Calculated properties

GGA-PBE run on K2SbNbO6 (space group Fm-3m) finished: incompressibility = 163 GPa
GFN1-xTB (tight binding) run on 2H-indium arsenide finished: incompressibility = 53 GPa; vs experimental value: InAs (F-43m): bulk modulus = 58 GPa
PET-OMat-S (machine-learned potential) run on PbGeCl4 (space group R-3m) finished: incompressibility = 40 GPa
GGA-PBE run on CSi3 (space group P3m1) finished: incompressibility = 108 GPa
PBE+D3(BJ) run on InGaS2 (space group R3m) finished: incompressibility = 32 GPa
GGA-PBEsol run on Ce2YO3 (space group P-3m1) finished: incompressibility = 163 GPa
RPBE run on CaMg2Bi2 (space group P-3m1) finished: incompressibility = 33 GPa; vs experimental value: bulk modulus = 36 GPa (resonant ultrasound spectroscopy)
r2SCAN meta-GGA run on rock-salt indium nitride (space group Fm-3m) finished: incompressibility = 186 GPa; vs experimental value: bulk modulus = 170 GPa (rocksalt)
SevenNet-l3i5 (machine-learned potential) run on rock-salt lead selenide finished: incompressibility = 46 GPa; vs experimental value: bulk modulus = 47.9 GPa (rock salt, 298 K, high-pressure neutron powder diffraction)
PET-OMat-S (machine-learned potential) run on Si5C4Ge (space group Imm2) finished: incompressibility = 163 GPa
PET-OMat-S (machine-learned potential) run on YReFe2Si2 (space group Cmmm) finished: incompressibility = 150 GPa
PET-MAD-S 1.6 (machine-learned potential) run on WPtS2Te2 (space group Cm) finished: incompressibility = 51 GPa
GGA-PBE run on body-centered cubic vanadium finished: incompressibility = 182 GPa; vs experimental value: bulk modulus = 155 GPa (298 K)
PET-OMAD-S (machine-learned potential) run on Au2In3Ag (space group R3m) finished: incompressibility = 74 GPa
MACE-MPA-0 (machine-learned potential) run on Zr2HfSiO8 (space group Cmmm) finished: incompressibility = 199 GPa
PET-OMat-S (machine-learned potential) run on NaSmS2 (space group P4/mmm) finished: incompressibility = 60 GPa
GGA-PBE run on SnSiGe2 (space group P-4m2) finished: incompressibility = 56 GPa
PET-OMat-S (machine-learned potential) run on TiAgCoAl (space group Pmmm) finished: incompressibility = 133 GPa
GGA-PBEsol run on titanium orthosilicate (space group Cmmm) finished: incompressibility = 257 GPa
GGA-PBEsol run on Ca3ZnS4 (space group Pm-3m) finished: incompressibility = 65 GPa
PET-OMat-S+D3(BJ) (machine-learned potential) run on W4Se5Te3 (space group Pm) finished: incompressibility = 51 GPa
MACE-MPA-0 (machine-learned potential) run on nickel germanide (space group P63/mmc) finished: incompressibility = 129 GPa
GGA-PBEsol run on cobalt aluminide (space group Pm-3m), on the lattice of IrAl finished: incompressibility = 83 GPa; vs experimental value: unstrained CoAl (CsCl type, Pm-3m): bulk modulus = 162 GPa
MACE-MPA-0 (machine-learned potential) run on B2 PdMg finished: incompressibility = 87 GPa